Q: What does r2SCAN give for YSbV2O8 (I-4m2)?
A: The cell volume per atom is 13 Å^3/atom.

Task: estimate the r2SCAN+SOC result for Li3SbS4 (P-43m) (-0.5% biaxial strain in the (001) plane).
Answer: cell volume per atom 22 Å^3/atom

Task: estimate the r2SCANh+SOC result for trigonal Zr2CN4 (P-3m1).
Answer: cell volume per atom 12 Å^3/atom

Experiment gives LiAg2Ge (Fm-3m) a volume of 15.82 Å³/atom (diffraction).
Q: What does HSE06 give for cubic LiAg2Ge (Fm-3m)?
A: The cell volume per atom is 16 Å^3/atom.